First-principles data

compound  symmetry  case  theory  V/N [A^3/atom]  measured
Ca5Cd4O8(OH)F  P-3m1  -  HSE06+D3  12.6  -
SrI$_2$ (strontium iodide)  P4$_2$/mnm  -  DFT-HSE06  49.5  SrI2 (Pbca): volume 41.18 Å³/atom (diffraction)
α-iron(III) oxide  -  -  DFT-PBEsol  9.5  volume 10.09 Å³/atom (diffraction)
ScMgZrNb2Al5  R-3m  -  DFT-r2SCAN  17.8  -
Mg$_{19}$Al$_6$O$_{28}$  R-3m  ISPIN = 1  DFT-r2SCAN  9.3  -
Ta$_2$Te  P4/nmm  -  DFT-r2SCAN  22.2  -
HgCdAl4Te8  C2  -  r²SCAN+rVV10  32.0  -
Mg$_2$P$_2$Se$_6$  R-3  -  r²SCAN+rVV10  23.9  volume 23.91 Å³/atom (diffraction)
Be$_2$SiCN$_4$  Pc  -  DFT-HSE06  7.2  -
FeBi$_2$  I4/mcm  -  DFT-r2SCAN  23.9  -
NiGa$_{32}$As$_{32}$  R3m  -  DFT-r2SCAN  22.5  -
Na$_3$Ga$_2$(PO$_4$)$_2$F$_3$  Cmcm  -  DFT-r2SCAN  11.7  -
Ca$_9$As$_2$Se$_6$  Cmcm  -  DFT-r2SCAN  27.3  -
Li$_3$Ti$_3$V$_5$Co$_8$Si$_8$  Pmm2  -  DFT-r2SCAN  12.4  -
RbAc4Sb3S2  R3m  -  r²SCAN+rVV10  36.7  -
Sr$_4$Cu$_2$MgTe$_2$Se$_2$F$_4$  P-4m2  -  DFT-HSE06  21.5  -
PdAl$_2$Se$_3$  Cc  -  DFT-r2SCAN  22.3  -
Ra$_2$OsO$_6$  Pnnm  -  DFT-r2SCAN  15.4  -
Ba$_3$LaHf$_2$Zr$_2$O$_{12}$  R-3  -  DFT-r2SCAN  14.5  -
Ti$_{47}$NiBeGe$_{47}$  Pm  -  DFT-r2SCAN  15.8  -
Zn$_2$Sn$_5$Te$_8$  R-3m  -  DFT-r2SCAN  31.9  -
BaSr$_3$HfSnO$_7$S  C2/m  -  DFT-r2SCAN  16.5  -
BiNiO(AsO4)  P-1  -  DFT-HSE06  13.2  volume 12.98 Å³/atom (diffraction)
CdGa$_{39}$N$_{40}$  I-4  -  DFT-r2SCAN  11.5  -
Cs$_2$BaSn$_2$O$_6$  I4/mmm  -  DFT-r2SCAN  19.0  -
Rb2Ag2Cu2TiWS8  Pma2  -  DFT-r2SCAN  25.8  -
BaCa(CO$_3$)$_2$ (barium calcium carbonate)  P321  -  DFT-r2SCAN  13.3  volume 13.41 Å³/atom (diffraction)
Ba3BiAs  P21/c  -  r²SCAN+rVV10  41.5  -
Li$_2$Si$_4$O$_9$ (lithium tetrasilicate)  Pmc2$_1$  -  r²SCAN+rVV10  12.1  -
Rh$_2$Ge  Fm-3m  -  DFT-r2SCAN  15.4  Rh2Ge (Pnma): volume 13.73 Å³/atom (diffraction)
LiCa$_2$Os$_3$  P6$_3$/mmc  -  DFT-r2SCAN  18.0  -
K$_2$Ca$_9$Ni$_6$Ru$_{18}$P$_{24}$  P4mm  -  DFT-r2SCAN  16.5  -